Computed values

At the PBE level, cubic BiNaCs2Br6 in Fm-3m shows an electron effective mass of 0.44 m_0.
According to PBE, orthorhombic SnNiDy in Pnma has a cell length a of 7.135 Å, a b-axis length of 4.460 Å and a c of 7.666 Å. Measurements on it find a = 7.112, b = 4.439, c = 7.656 Å (X-ray powder diffraction, on the paper's own axes).
At the LDA level, Ga5AlN3Sb3 in Pm shows a calculated bandgap energy of 0.00 eV.
At the PBE level, cubic SbAl3N4 in P-43m (remark: doubtful: it includes the strain energy of another functional's geometry) shows a formation energy per atom of -0.55 eV per atom.
According to r²SCAN, an atomically thin sheet of Bi2Se2Te has an electron affinity of 4.81 eV.
At the LDA level, GeSi7C7Sn in P3m1 (-1% uniaxial strain along [0001]) shows a DOS near E_F (about ±0.4 eV) of 0.132 states/eV per atom, a strain energy E_s of 1.581 meV per atom and a uniaxial tensile stress (negative in compression) of -3.990 GPa.
According to SevenNet-l3i5 (machine-learned potential), GeSi2O6 in C222 has a volume per atom of 14.9 A^3/atom.
At the PBEsol level, cubic HgHF in F-43m shows an electron effective mass of 0.23 m_0.
At the PET-MAD-S 1.6 (machine-learned potential) level, orthorhombic Au3La2Sb in Pmm2 (biaxially strained by +1% in the (001) plane, cell otherwise fixed) shows a strain energy E_s of 2.456 meV per atom and a direction-averaged in-plane stress σ_ip (positive for tension) of 1.512 GPa.
At the PBE+D3(BJ) level, monoclinic PtZrS4 in P2/m (-1.5% [010] uniaxial strain) shows a volume per atom of 19.6 A^3/atom.
At the SevenNet-l3i5 (machine-learned potential) level, hexagonal Nb3S4 in P63/m shows a volume per atom of 19.8 A^3/atom.
At the PBE+U level, triclinic Cr2Tl2As2O7 in P1 shows a net magnetic moment μ of 0.46 Bohr magnetons per atom.
According to LDA, rhombohedral MgGeSi2O6 in R3 has a calculated E_g^dir of 3.365 eV.
At the LDA level, monoclinic Ti2Ta2CN3 in Cm shows a volume per atom of 11.6 A^3/atom.
At the PBE level, orthorhombic MgBaTe2O7 in Ama2 (remark: doubtful) shows a m_h* (harmonic average over directions) of 1.823 m_0.
According to PBEsol, PbCdSSe in Pmm2 has a formation energy per atom of -0.40 eV per atom.
According to PET-MAD-S 1.6 (machine-learned potential), tetragonal GaInCu2Se4 in I-4 ((001) in-plane biaxial strain of +1%) has a volume per atom of 23.4 A^3/atom.
According to HSE06@PBE, zinc-blende gallium arsenide has a calculated bandgap energy of 1.10 eV. In the lab, it shows a band gap of 1.42 eV (298 K, direct).
At the PBEsol level, hexagonal AlScY2O6 in P-6m2 shows a lowest optical-branch frequency at the BZ center (negative for an imaginary mode) of 101.7 cm^-1, an average ε_∞ of 4.084, a zero-frequency electronic refractive index (directional average) of 2.021 and an optical birefringence (extraordinary minus ordinary) of -0.018.
At the PBE+D3(BJ) level, monoclinic AlB5N3As3 in C2 shows a m_h* (harmonic average over directions) of 0.469 m_0.
According to PBEsol, delta-titanium hydride (-2.4% [111] uniaxial strain) has a DOS near E_F (about ±0.2 eV) of 0.490 states/eV per atom, an avg. Fermi velocity v_F of 2.129 10⁵ m/s, a strain energy E_s of -0.937 meV per atom and a uniaxial tensile stress (negative in compression) of 0.286 GPa.
At the r2SCAN0 level, monoclinic cobalt chloride (CoCl2) in C2/m shows a maximum site-projected spin moment of 2.729 μB. Experimentally, CoCl2 (rhombohedral, R-3m) has an ordered moment of 3.1 μB (for Co, neutron diffraction).
According to vdW-DF2, trigonal HfPI in P3m1 has a lowest optical-branch frequency at the BZ center (negative for an imaginary mode) of 59.34 cm^-1.
According to PW91, trigonal Al3GaN4 in P3m1 ((0001) in-plane biaxial strain of +1.5%) has a volume per atom of 11.2 A^3/atom.